Calculated properties

Formula & Symmetry & System & Functional & Remark & Result & measured \\
\hline
La2Ru6SiGe3 & P-6m2, #187 & - & optB88-vdW & - & near-Fermi-level density of states (DOS, window half-width ≈ 0.4 eV) 0.875 states/eV per atom & - \\
GaN & - & (10-10)-oriented surface, 11.0 Å film & r2SCAN meta-GGA & - & electron affinity (EA) 3.83 eV & electron affinity = 4.06 eV ((10-10) face, scanning tunnelling spectroscopy in vacuum) \\
B1 YN & - & (001)-oriented surface, 4.9 Å film & DFT (PBE) & - & average nearest-neighbour interatomic distance 2.267 angstrom; slab thickness d between the centres of the outermost atoms 2.330 angstrom; shortest nearest-neighbor distance 2.267 angstrom & - \\
MgZnSe2 & P-4m2, #115 & indium-for-magnesium substitution, 1 in 8 & DFT (PBE) & - & a 4.162 angstrom; cell length c 5.936 angstrom; average distance from the impurity site to the 4 nearest atoms 2.723 angstrom; relative change in volume per atom 2.050 % & - \\
InAlO3 & R3c & (11-20) surface, 7.7 Å film & PBEsol+D3 & - & valence band maximum below the vacuum level 6.62 eV & - \\
YGa2 & - & (11-20) slab, about 13 Å thick, with Li for the outermost Ga & WC & - & electron work function 3.58 eV & - \\
In2Al3GaSb2As4 & C2, #5 & - & DFT (PBEsol) & - & atomic volume 26.5 A^3/atom & - \\
La3Ga & Pm-3m, #221 & (111)-oriented surface, 14.3 Å film & PW91 & - & electron work function 2.99 eV & - \\
InAlSb2 & P3m1, #156 & (11-20)-oriented surface, 6.7 Å film & PET-OMat-S (machine-learned potential) & - & surface energy σ 0.38 J/m² & - \\
ZnCl2 & R-3m & sheet, 1 layer & RPBE+D3(BJ) & - & valence band maximum below the vacuum level 7.79 eV & - \\
InScN2 & P3m1, #156 & - & PET-OMAD-S (machine-learned potential) & - & atomic volume 14.8 A^3/atom & - \\
Ga2AlSb2As & Cm, #8 & - & PET-OMAD-S (machine-learned potential) & - & bulk elastic modulus 54 GPa & - \\
SnGeO4 & - & 2D sheet & DFT (PBEsol) & - & theoretical band-gap energy 2.89 eV & - \\
TiNbRu4Al2 & R-3m, #166 & - & DFT (PBEsol) & - & formation energy -0.70 eV per atom & - \\
Pb3SO6 & P2_1/m, #11 & 2D sheet, 1 layer & r2SCAN meta-GGA & - & electron affinity (EA) 3.07 eV & - \\
wulfenite (PbMoO4) & I4_1/a, #88 & (001)-oriented surface, 9.0 Å film & DFT (PBEsol) & - & theoretical min. direct gap 2.611 eV & - \\
wurtzite MgTe & - & neutral magnesium vacancy, 36-atom cell & DFT (PBEsol) & - & total spin magnetic moment of the cell 2 μB; maximum site-projected spin moment 0.198 μB & - \\
BN & P-6m2 & - & PBE0 & - & theoretical largest energy gap near the Fermi level 6.418 eV; theoretical energy separation between the highest filled and lowest empty states 6.418 eV & optical gap = 6.04 eV (deep-UV cryogenic micro-photoluminescence of the exciton) \\
Mo4SOSe3Te3 & Pm & - & DFT-LDA & - & near-Fermi-level density of states (DOS, window half-width ≈ 0.4 eV) 0.337 states/eV per atom & - \\
GaSe & P6_3/mmc, #194 & (11-20)-oriented surface, 3.8 Å film & PET-OMat-S (machine-learned potential) & doubtful & surface energy σ 0.06 J/m² & - \\
Ti2Te2P & R-3m, #166 & 2D sheet, 1 layer & optB88-vdW & - & near-Fermi-level density of states (DOS, window half-width ≈ 0.2 eV) 0.464 states/eV per atom & - \\
WMoTe4 & Pmma, #51 & 2D sheet, 1 layer & vdW-DF2 & - & valence band maximum below the vacuum level 5.10 eV & - \\
TlGaGe2Te2 & R3m, #160 & - & DFT-LDA & without LO-TO splitting & top zone-centre optical mode 274 1/cm & - \\
coccinite (HgI2) & - & 2D sheet, 3 layers & MACE-MPA-0+D3(BJ) (machine-learned potential) & - & cleavage energy Ecl 0.20 J/m² & - \\
chalcopyrite MgSiN2 & - & neutral antisite silicon on the nitrogen sublattice, 32-atom cell & DFT (PBEsol) & - & total spin magnetic moment of the cell 1 μB; maximum site-projected spin moment 0.227 μB & - \\
FeMoSi2 & P21 & - & DFT (PBEsol) & - & a 4.653 angstrom; b-axis lattice constant 4.622 angstrom; cell length c 4.682 angstrom; ρ_calc 6.861 g/cm3; average nearest-neighbour interatomic distance 2.330 angstrom; conventional unit cell angle β 91.16 ° & - \\
TiVO4 & Pmn21 & - & MACE-MPA-0+D3(BJ) (machine-learned potential) & - & atomic volume 11.5 A^3/atom & - \\
PtNiGe2 & Pmc21 & - & DFT (PBEsol) & - & a 3.557 angstrom; b-axis lattice constant 5.965 angstrom; cell length c 5.503 angstrom; ρ_calc 11.35 g/cm3; average nearest-neighbour interatomic distance 2.393 angstrom; shortest nearest-neighbor distance 2.375 angstrom & - \\
Cs2Ca2Br5Cl & I4/mmm, #139 & - & DFT (PBE) & - & theoretical band-gap energy 4.42 eV & - \\
NbWS3Te & P3m1 & I substituting for Te, under +0.8% of biaxial strain in the (0001) plane (on the ordered crystal's own axes), 1 in 4 & MACE-MPA-0 (machine-learned potential) & doubtful: it includes the strain energy of another functional's geometry & ΔE_sub 0.92 eV & - \\
In2NAs & Pmn2_1, #31 & (100)-oriented surface, 5.8 Å film & DFT (PBEsol) & - & electron affinity (EA) 4.48 eV & - \\
β-InSe & - & 2D sheet, 2 layers & PBE+D3(BJ) & - & theoretical min. direct gap 1.148 eV & bulk InSe (P63/mmc): band gap = 1.28 eV \\